Computed values

InBNP (P3m1, #156) (lattice parameters set to GaBNP values) was studied in DFT (PBE), where its incompressibility equals 239 GPa. Within SevenNet-0 (machine-learned potential), ordered Ge₀.₅Si₀.₅O₂ (I4̄, #82) is found to have a formation energy from the elements of -2.2 eV/atom. Within LDA (VWN), Cr3Si-type Nb₃Rh is found to have an electronic density of states near the Fermi level (within about 0.2 eV) of 0.789 states/eV per atom. Within PW91, B2 MgAu is found to have a single-crystal elastic constant C44 of 48.55 GPa. Al8P3As5 (Pm) (-3.6% uniaxial strain along [001], other dimensions held) was studied in HSE06@PBE, where its calculated smallest direct gap equals 1.838 eV. elemental tin (Sn) (Pm3̄m, #221) was studied in DFT (r2SCAN), where its average volume per atom equals 29 Å³/atom. Experimentally, Sn (I41/amd) has a volume of 27.06 Å³/atom (298 K, diffraction). Lu2CoTiO6 (Fm-3m) was studied in PET-OMat-S (machine-learned potential) (remark: without LO-TO splitting), where its highest optical phonon frequency at Γ equals 828 1/cm. CuPt-ordered InP₀.₅As₀.₅ was studied in PET-OMat-S+D3(BJ) (machine-learned potential), where its polycrystalline shear modulus in the Voigt-Reuss-Hill approximation equals 28.04 GPa, its modulus of elasticity (Hill average) equals 72.54 GPa, its single-crystal elastic constant C11 equals 102.1 GPa, its single-crystal elastic constant C12 equals 39.65 GPa, its single-crystal elastic constant C13 equals 33.17 GPa and its single-crystal elastic constant C33 equals 110.4 GPa. Within optB88-vdW, Cu₄SiCS₆ (C2, #5) is found to have a harmonic average of the effective mass of holes over crystal directions of 0.645 m0. Within optB88-vdW, ordered CuSe₀.₅Te₀.₅ (P6̄m2, #187) is found to have a calculated band gap of 0.0 eV. PtNi6CuAl8 (Pmmm) (-0.5% uniaxial strain along [001]) was studied in DFT (PBE), where its calculated band gap equals 0.0 eV. Within DFT (PBE), hcp titanium ([112̄0] axis strained uniaxially by +3%) is found to have a calculated band gap of 0.0 eV. In experiments on unstrained Ti (P63/mmc), the band gap is 0 eV (a metal, no gap). La₂IrSn₄ (Amm2, #38) (+3% biaxial strain parallel to (010), zero out-of-plane strain) was studied in DFT (PBE), where its electronic density of states near the Fermi level (within about 0.2 eV) equals 0.587 states/eV per atom, its elastic strain energy equals 20.83 meV per atom and its average in-plane stress (σxx + σyy)/2 (tensile > 0) equals 3.819 GPa. WMoN (R3m, #160) (at 3 GPa) was studied in SevenNet-l3i5 (machine-learned potential), where its average volume per atom equals 12 Å³/atom. Within rev-vdW-DF2, Ta₃WC₄ (R3̄m, #166) is found to have an electronic density of states near the Fermi level (within about 0.2 eV) of 0.338 states/eV per atom. HfZrMoN₃ (P3m1, #156) was studied in SevenNet-0 (machine-learned potential), where its polycrystalline shear modulus in the Voigt-Reuss-Hill approximation equals 13.75 GPa, its modulus of elasticity (Hill average) equals 40.38 GPa, its single-crystal elastic constant C11 equals 274.9 GPa, its single-crystal elastic constant C12 equals 242.0 GPa, its single-crystal elastic constant C13 equals 166.0 GPa and its single-crystal elastic constant C33 equals 233.7 GPa.